Computed values

Experimentally, Ni (Fm-3m) has an ordered moment of 0.62 μB (for Ni, neutron scattering).
Task: estimate the LDA result for Ni in Fm-3m.
Answer: average DOS within approximately ±0.2 eV of the Fermi level 1.796 states/eV per atom, mean Fermi velocity ⟨vF⟩ 2.685 10⁵ m/s, spin polarization near the Fermi level -79.21 % and largest on-site spin moment 0.616 Bohr magnetons

When unstrained MnS2 (pyrite, Pa-3) is measured, the ordered moment is 5 μB (for Mn).
Task: estimate the PBEsol result for manganese sulfide (MnS2) in Pnnm (-0.75% strain applied along the [100] axis).
Answer: average DOS within approximately ±0.2 eV of the Fermi level 0.278 states/eV per atom, largest on-site spin moment 1.060 Bohr magnetons, strain energy Es 0.627 meV atom⁻¹ and stress along the uniaxial loading direction (positive for tension) -1.930 GPa

Q: What does PBE give for cubic Laves phase LuCo2 in Fd-3m?
A: The average DOS within approximately ±0.2 eV of the Fermi level is 1.169 states/eV per atom, the spin polarization near the Fermi level is -62.93 % and the largest on-site spin moment is 1.182 Bohr magnetons.

Task: estimate the PBEsol result for thallium manganese cobalt bromide (Tl2MnCoBr6) in P-3m1 (biaxial ε∥ = +0.75%, (0001) plane).
Answer: average DOS within approximately ±0.2 eV of the Fermi level 0.741 states/eV per atom, spin polarization near the Fermi level -67.47 % and largest on-site spin moment 4.316 Bohr magnetons

Task: estimate the WC result for RuCuAl in I4mm.
Answer: average DOS within approximately ±0.2 eV of the Fermi level 0.976 states/eV per atom and mean Fermi velocity ⟨vF⟩ 2.947 10⁵ m/s

Task: estimate the WC result for ordered Si0.5Sn0.5 in I-4m2.
Answer: average DOS within approximately ±0.2 eV of the Fermi level 0.421 states/eV per atom and mean Fermi velocity ⟨vF⟩ 12.05 10⁵ m/s

Task: estimate the PBE result for fluorite-type NiSi2.
Answer: average DOS within approximately ±0.2 eV of the Fermi level 0.304 states/eV per atom, mean Fermi velocity ⟨vF⟩ 6.869 10⁵ m/s, VRH shear modulus G 47.27 GPa, Hill-averaged Young's modulus 127.8 GPa, elastic stiffness constant C11 179.2 GPa and elastic stiffness constant C12 126.0 GPa

Q: What does PBEsol give for Ru3Rh in P-6m2 (remark: doubtful)?
A: The average DOS within approximately ±0.2 eV of the Fermi level is 0.832 states/eV per atom, the mean Fermi velocity ⟨vF⟩ is 5.440 10⁵ m/s, the intraband plasma frequency ωp (isotropic average) is 7.514 eV, the in-plane Drude plasma frequency is 8.038 eV, the c-axis Drude plasma frequency is 6.339 eV and the bulk resistivity × MFP, basal plane is 4.857 10⁻¹⁶ Ω m².

Task: estimate the rev-vdW-DF2 result for Ag3Bi3AuSb in Pmm2.
Answer: average DOS within approximately ±0.2 eV of the Fermi level 0.355 states/eV per atom

Task: estimate the LDA result for TiAl3O6 in R3 (+0.75% biaxial strain in the (0001) plane).
Answer: average DOS within approximately ±0.2 eV of the Fermi level 0.544 states/eV per atom, spin polarization near the Fermi level 100 % and largest on-site spin moment 1.003 Bohr magnetons

Task: estimate the rSCAN result for TaWMoP3 in P3m1 (+4.5% uniaxial strain along [0001]) (remark: doubtful: the k-mesh, or the interpolation on it, may be too coarse).
Answer: average DOS within approximately ±0.2 eV of the Fermi level 0.416 states/eV per atom

Q: What does LDA give for IrRhPd2 intermetallic in C2/m (-1% strain applied along the [001] axis)?
A: The average DOS within approximately ±0.2 eV of the Fermi level is 1.440 states/eV per atom and the mean Fermi velocity ⟨vF⟩ is 3.459 10⁵ m/s.

Task: estimate the RPBE result for a sheet of iron iodide (FeI2) (under an in-plane biaxial strain of +1.2%).
Answer: average DOS within approximately ±0.2 eV of the Fermi level 1.438 states/eV per atom, spin polarization near the Fermi level -100 % and largest on-site spin moment 3.321 Bohr magnetons

Q: What does SCAN give for scandium yttrium aluminum antimonide (Sc2YAlSb4) in Pmmm (under 5 GPa pressure)?
A: The average DOS within approximately ±0.2 eV of the Fermi level is 0.220 states/eV per atom.

Task: estimate the LDA result for MnCo2Au intermetallic in Pmm2.
Answer: average DOS within approximately ±0.2 eV of the Fermi level 0.938 states/eV per atom, mean Fermi velocity ⟨vF⟩ 2.268 10⁵ m/s, spin polarization near the Fermi level -64.06 % and largest on-site spin moment 3.471 Bohr magnetons

Task: estimate the PBEsol+SOC result for zirconium nitride (ZrN) in P63/mmc (+1% strain applied along the [0001] axis).
Answer: average DOS within approximately ±0.2 eV of the Fermi level 0.403 states/eV per atom and mean Fermi velocity ⟨vF⟩ 4.499 10⁵ m/s